Q: What does r2SCAN+rVV10 give for tetragonal PbTl4Te3 (space group I4/mcm, No. 140)?
A: The formation energy from the elements is -0.4 eV/atom.

Task: estimate the r2SCAN meta-GGA result for monoclinic Bi3Pt2Sb (space group P2_1, No. 4).
Answer: formation energy from the elements -0.3 eV/atom

Q: What does r2SCAN meta-GGA give for Gd2Si2O7 (space group P-1)?
A: The formation energy from the elements is -3.4 eV/atom.

Task: estimate the r2SCAN meta-GGA result for hexagonal Ir6MgSi4 (space group P-6m2, No. 187).
Answer: formation energy from the elements -0.7 eV/atom

Q: What does r2SCAN+rVV10 give for trigonal HfZnN2 (space group P3m1, No. 156)?
A: The formation energy from the elements is -1.2 eV/atom.

Q: What does r2SCAN+U give for orthorhombic Co2FeO4 (iron cobaltite) (space group Imma, No. 74)?
A: The formation energy from the elements is -1.4 eV/atom.

Q: What does r2SCAN meta-GGA give for orthorhombic Ag3Na5S4 (space group Pccm, No. 49)?
A: The formation energy from the elements is -0.7 eV/atom.

Q: What does r2SCAN+rVV10 give for orthorhombic GaTa (space group Cmcm, No. 63)?
A: The formation energy from the elements is -0.3 eV/atom.

Q: What does PBE0 give for monoclinic TaPb7Li8K8F48 (space group C2, No. 5)?
A: The formation energy from the elements is -2.6 eV/atom.

Q: What does r2SCAN meta-GGA give for rhombohedral InIr4Sc3 (space group R-3m, No. 166)?
A: The formation energy from the elements is -0.9 eV/atom.

Task: estimate the r2SCAN+rVV10 result for Co4Pt (space group I4/m).
Answer: formation energy from the elements 0.0 eV/atom

Task: estimate the r2SCAN+rVV10 result for tetragonal Ag2Cs3F6 (space group I4/mmm, No. 139).
Answer: formation energy from the elements -2.2 eV/atom

Task: estimate the r2SCAN meta-GGA result for triclinic Ti53YC27N27 (space group P1, No. 1).
Answer: formation energy from the elements -1.5 eV/atom

Task: estimate the r2SCAN+rVV10 result for hexagonal CuLi2P (space group P6_3/mmc, No. 194).
Answer: formation energy from the elements -0.6 eV/atom

Q: What does r2SCAN+rVV10 give for Au (space group Fm-3m) (no spin)?
A: The formation energy from the elements is 0.0 eV/atom.

Task: estimate the r2SCAN+rVV10 result for orthorhombic HgCa3 (space group Pnma, No. 62).
Answer: formation energy from the elements -0.3 eV/atom
Experimentally, it has a formation enthalpy of -118 kJ/mol (298 K, Knudsen effusion mass spectrometry).

Q: What does r2SCAN meta-GGA give for monoclinic Nb7TiLi24O32 (space group Cm, No. 8)?
A: The formation energy from the elements is -2.6 eV/atom.

Q: What does DFT (PBEsol) give for orthorhombic In2Co (space group Fddd, No. 70)?
A: The formation energy from the elements is 0.0 eV/atom.

Task: estimate the r2SCAN meta-GGA result for hexagonal GaInZn4O7 (space group P6_3/mmc, No. 194).
Answer: formation energy from the elements -1.8 eV/atom

Q: What does HSE06 hybrid DFT give for monoclinic CuNa4O3 (space group Cc, No. 9)?
A: The formation energy from the elements is -1.1 eV/atom.

Task: estimate the r2SCAN meta-GGA result for monoclinic Ru16Ca7SiO48 (space group Cm, No. 8).
Answer: formation energy from the elements -1.6 eV/atom

Q: What does r2SCAN meta-GGA give for tetragonal RuV2Ti2 (space group I4/mmm, No. 139)?
A: The formation energy from the elements is -0.4 eV/atom.

Q: What does r2SCAN meta-GGA give for MgNb2O6 (space group P42/mnm)?
A: The formation energy from the elements is -3.0 eV/atom.
When MgNb2O6 (Pbcn) is measured, the formation enthalpy is -2576 kJ/mol, or -2.966 eV/atom (powder, DSC heat of reaction of MgO with Nb2O5).

Task: estimate the r2SCAN meta-GGA result for delta-molybdenum monocarbide.
Answer: formation energy from the elements 0.2 eV/atom
Measurements on MoC (phase not stated) find a formation enthalpy of -28.5 kJ/mol (298.15 K).

Task: estimate the r2SCAN+U result for triclinic Fe3Mn2Li5O10 (space group P-1, No. 2).
Answer: formation energy from the elements -2.0 eV/atom

Q: What does DFT (PBEsol) give for Hf15IrGe16 (space group Cm)?
A: The formation energy from the elements is -0.6 eV/atom.

Task: estimate the r2SCAN meta-GGA result for ZrTa2N (space group P4/nmm).
Answer: formation energy from the elements -0.9 eV/atom

Q: What does r2SCAN+rVV10 give for cubic Tb2Ti2O7 (terbium titanate) (space group Fd-3m, No. 227)?
A: The formation energy from the elements is -3.7 eV/atom.

Task: estimate the r2SCAN meta-GGA result for hexagonal TaHfN2 (space group P6_3/mmc, No. 194) (no spin).
Answer: formation energy from the elements -1.5 eV/atom

Task: estimate the HSE06+D3 result for monoclinic Al2Ag2Te3Se (space group C2, No. 5).
Answer: formation energy from the elements -0.5 eV/atom

Task: estimate the r2SCANh result for SnGe7Si16S48 (space group C2).
Answer: formation energy from the elements -0.6 eV/atom

Task: estimate the r2SCAN+rVV10 result for tetragonal InKTe2 (space group I-42d, No. 122).
Answer: formation energy from the elements -0.8 eV/atom